DFT results

- GaAl2BP4 (#160), (0001) in-plane biaxial strain of -1.2%: DFT-PBEsol volume 18 Å³/atom
- Ag2HgSnS4 (#121), uniaxially strained by -1% along [001]: DFT-PBEsol (remark: without LO-TO splitting) highest zone-center phonon frequency 326 cm-1
- tetradymite-type Bi2Te2Se (#166), uniaxially strained by -3% along [1-100]: HSE06+D3(BJ) computed band gap 0.4 eV; vs expt.: unstrained Bi2Te2Se (kawazulite, rhombohedral tetradymite-type, R-3m): band gap = 0.3 eV (single crystal, 295 K, infrared reflectance with Kramers-Kronig analysis)
- NaAuS3 (#15): DFT-PBEsol formation energy -0.4 eV/atom
- Mg2NiZn (#225): vdW-DF-C09 density of states within about 0.2 eV of the Fermi level 0.376 states/eV per atom, mean Fermi velocity 8.594 10⁵ m/s
- AlBN2 (#160), (0001) in-plane biaxial strain of +3%: DD-PBE0 computed smallest direct gap 5.666 eV
- K2Tl3InBr6 (#5), (001) in-plane biaxial strain of +0.5%: LAK computed smallest direct gap 2.910 eV
- ordered EuS0.25Se0.5Te0.25 (#65): DFT-PBEsol volume 27 Å³/atom
- PdSn2 (Fm-3m): r2SCAN-L computed band gap 0.0 eV; vs expt.: PdSn2 (I41/acd): band gap = 0 eV (a metal, no gap)
- NbPtCu2 (#123): OFR2 density of states within about 0.2 eV of the Fermi level 1.171 states/eV per atom, mean Fermi velocity 2.999 10⁵ m/s
- CsZn4BiAs2 (P4/mmm), at 1 GPa: PET-OMAD-S (machine-learned potential) volume 24 Å³/atom
- Na2CdSnS3Se (#8): DFT (r2SCAN) volume 28 Å³/atom
- ordered Mg0.25Cd0.75S0.5Se0.5 (#160), pressurized to 3 GPa: DFT-PBEsol volume 25 Å³/atom
- ZnGePAs (#9): hybrid DFT (HSE06) formation energy -0.3 eV/atom
- ZrSn2Se6 (C2/m): rVV10 density of states within about 0.2 eV of the Fermi level 0.212 states/eV per atom, shear modulus (Hill average) 15.75 GPa, Young's modulus (Hill average) 41.02 GPa, Poisson's ratio (Hill average) 0.302
- ScZrW4 (#216), (111) in-plane biaxial strain of -2.25%: vdW-DF3-opt2 volume 18 Å³/atom
- WMo6 (R-3m): PET-OMat-S (machine-learned potential) shear modulus (Hill average) 116.3 GPa, Young's modulus (Hill average) 302.8 GPa, elastic constant C11 402.9 GPa, elastic constant C12 172.3 GPa, elastic constant C13 186.7 GPa, elastic constant C33 389.7 GPa
- La2RhSe (P4/mmm): DFT (r2SCAN) formation energy -1.4 eV/atom
- Li2BaTiO4 (#121): RPA@r2SCAN formation energy -2.8 eV/atom
- CuAl2O4 (Fd-3m): MACE-MPA-0 (machine-learned potential) formation energy -2.4 eV/atom; vs expt.: formation enthalpy = -1824 kJ/mol (powder, DSC of the reaction with CO)
- K2GaCoO4 (#6), at the lattice parameters of K2AuCoO4: DFT-PBEsol net magnetic moment 0.0 μB/atom
- Cd4SbAsCl2 (I-4): hybrid DFT (HSE06) lowest optical phonon at the zone centre (negative if imaginary) 20.13 cm⁻¹
- Nb2Mn3Ge (#166): DFT (r2SCAN) formation energy -0.2 eV/atom
- MgLaPd2Ge (#119): DFT (r2SCAN) formation energy -0.7 eV/atom
- ordered MgBr0.5I1.5 (#6): r2SCAN+rVV10 formation energy -1.6 eV/atom
- VFe4AlSi2 (#166), (10-10) in-plane biaxial strain of -0.75%: r2SCAN+rVV10 energy relative to the unstrained cell 2.128 meV/atom, mean in-plane stress, positive in tension -4.366 GPa
- Ni3S (#63), (001) in-plane biaxial strain of +1.5%: DFT (r2SCAN) lattice constant a 6.766 Å, lattice constant b 5.014 Å, lattice constant c 5.483 Å, density 7.432 g/cm³, mean distance to the nearest neighbour 2.154 Å, shortest distance from Ni to its first shell of neighbours 2.125 Å
- AlNbO4 (#216): DFT (LDA) (remark: without LO-TO splitting) highest zone-center phonon frequency 1045 cm-1
- Al3B2As5 (#44): PET-MAD-S 1.6+D3(BJ) (machine-learned potential) (remark: without LO-TO splitting) highest zone-center phonon frequency 605 cm-1
- ordered CdS0.8Te0.2 (#160): DFT (LDA) elastic constant C44 12.16 GPa, Poisson's ratio (Hill average) 0.386, longitudinal speed of sound in a polycrystal 3.973 km/s, transverse speed of sound in a polycrystal 1.713 km/s, elastic Debye temperature 195.1 K
- CaYTiPt2 (#119), at the lattice parameters of CaScTiPt2: hybrid DFT (HSE06) density of states within about 0.2 eV of the Fermi level 0.653 states/eV per atom
- Ti3Bi (#223): DFT (LDA) volume 17 Å³/atom